{"formula": "tetragonal AgCuAl2S4", "sg": "#121", "case": "+1.5% biaxial strain in the (001) plane, other dimensions held", "xc": "vdW-DF", "theoretical smallest direct gap [eV]": 1.601}
{"formula": "trigonal InAl3SbAs3", "sg": "#156", "xc": "GGA-PBEsol", "theoretical smallest direct gap [eV]": 0.411}
{"formula": "trigonal In3Y4BN8", "sg": "#156", "case": "at 10 GPa", "xc": "HLE17", "theoretical smallest direct gap [eV]": 0.699}
{"formula": "rhombohedral Zn3N2", "sg": "#167", "xc": "HSE12", "theoretical smallest direct gap [eV]": 1.361, "experiment": "Zn3N2 (Ia-3): optical gap = 1.25 eV (film, optical transmission)"}
{"formula": "rhombohedral LiH3N3C3O3Cl", "sg": "#160", "xc": "PBEsol0", "theoretical smallest direct gap [eV]": 7.332}
{"formula": "monoclinic CaO6Br2", "sg": "#15", "xc": "DD-r²SCANH", "theoretical smallest direct gap [eV]": 7.353}
{"formula": "monoclinic Ti2Br3ClI2", "sg": "#6", "case": "+3% shear strain between [001] and [010]", "xc": "HSE06+D3", "theoretical smallest direct gap [eV]": 1.595, "ΔE vs. the undeformed cell [meV atom⁻¹]": 0.309, "τ [GPa]": 0.104}
{"formula": "hexagonal WS2", "sg": "#187", "xc": "DFT-LDA", "theoretical smallest direct gap [eV]": 1.848, "experiment": "WS2 (P63/mmc): smallest direct gap = 1.98 eV (300 K, A exciton transition energy, exciton binding not added)"}
{"formula": "YSiTe3", "sg": "P-31m", "xc": "RS-DDH", "theoretical smallest direct gap [eV]": 1.637}
{"formula": "scheelite-type SrWO4", "case": "+4.5% shear strain between [001] and [100]", "xc": "r²SCAN", "theoretical smallest direct gap [eV]": 4.835}
{"formula": "monoclinic Ga4Te2SeS", "sg": "#6", "xc": "r²SCAN+D3(BJ)", "theoretical smallest direct gap [eV]": 0.683}
{"formula": "tetragonal Pb5S2SeTe2", "sg": "#107", "case": "+1% biaxial strain in the (110) plane", "xc": "HSE", "theoretical smallest direct gap [eV]": 1.110}
{"formula": "trigonal TeP2O6F2", "sg": "#147", "case": "+1% biaxial strain in the (0001) plane", "xc": "HSE12s", "theoretical smallest direct gap [eV]": 5.155}
{"formula": "orthorhombic CTe2", "sg": "#64", "xc": "HSEsol", "theoretical smallest direct gap [eV]": 1.221}
{"formula": "tetragonal La2AsN", "sg": "#123", "xc": "HSEsol", "remark": "doubtful: the gap is so narrow that the bands may be crossed or inverted", "theoretical smallest direct gap [eV]": 0.088}
{"formula": "CdP2", "sg": "Pna21", "case": "at 2 GPa", "xc": "HSE", "theoretical smallest direct gap [eV]": 2.514, "reciprocal of the direction-averaged inverse hole effective mass [mₑ]": 0.546, "experiment": "CdP2 (P43212) at ambient pressure: band gap = 2.02 eV (single crystal, 293 K)"}